Computed values

Q: What does PBEsol give for the (001) ordered Sn0.5Ge0.5 surface (space group Pmma, No. 51) (12.3-Å-thick slab passivated with hydrogen)?
A: The work function φ is 4.51 eV.

Q: What does AM05 give for a (11-20) film of TiS (about 11 Å thick, with Te for the outermost S)?
A: The work function φ is 3.63 eV.

Task: estimate the PBE result for the (100) surface of Sc4AlN5 (space group C2/m) (4.5 Å film).
Answer: work function φ 3.50 eV

Q: What does r²SCAN give for the (010) surface of ScCoSi (space group Pnma) (6.0 Å film)?
A: The work function φ is 4.07 eV.

Task: estimate the LDA result for the (111) fluorite-type cobalt disilicide surface (space group Fm-3m, No. 225) (9.2 Å thick).
Answer: work function φ 5.33 eV
Measurements on CoSi2 (Fm-3m) find a work function of 4.4 eV (approximate mid-value of reported values).

Task: estimate the LDA result for the (11-20) surface of TaNbN2 (space group P-6m2) (8.8 Å film).
Answer: work function φ 4.52 eV

Task: estimate the r²SCAN+rVV10 result for the (001) surface of Fe (space group Fm-3m) (3.4 Å film) (remark: doubtful).
Answer: work function φ 4.91 eV
In the lab, Fe (bcc, Im-3m) shows a work function of 4.68 eV (single crystal, (001) face).

Q: What does PBEsol give for the (11-20) facet of TaC (tantalum(IV) carbide) (space group P6_3mc, No. 186) (3.4 Å thick) (remark: doubtful)?
A: The work function φ is 3.63 eV.
Experimentally, TaC (Fm-3m) has a work function of 3.8 eV.

Task: estimate the LDA result for the (10-10) HfZr2N3 surface (space group P-3m1, No. 164) (11.2 Å thick).
Answer: work function φ 4.05 eV

Task: estimate the LDA result for a (100) film of NiSi (about 10 Å thick, with Ge for the outermost Si).
Answer: work function φ 4.92 eV

Task: estimate the r²SCAN result for the (100) surface of Co2GeSi (space group C2/m) (5.8 Å film).
Answer: work function φ 4.47 eV

Q: What does rev-vdW-DF2 give for an isolated sheet of NbSe2 (niobium(IV) selenide) (space group P6_3/mmc, No. 194) (4 layers thick)?
A: The work function φ is 5.79 eV.
In experiments on NbSe2 (P63/mmc), the work function is 5.9 eV.

Q: What does PBE give for the (010) Mg2CdZnO4 surface (space group Amm2, No. 38) (4.0 Å thick)?
A: The work function φ is 4.78 eV.

Task: estimate the PBEsol result for the (110) surface of Heusler MnCo2Si (space group Fm-3m) (3.9 Å film).
Answer: work function φ 4.74 eV

Task: estimate the PBE result for the (001) ordered W0.5Mo0.5 surface (space group P2_1/m, No. 11) (10.4 Å thick).
Answer: work function φ 4.06 eV

Task: estimate the PBEsol result for the (010) Fe2SiP surface (space group Pmc2_1, No. 26) (17.7 Å thick) (remark: doubtful).
Answer: work function φ 4.38 eV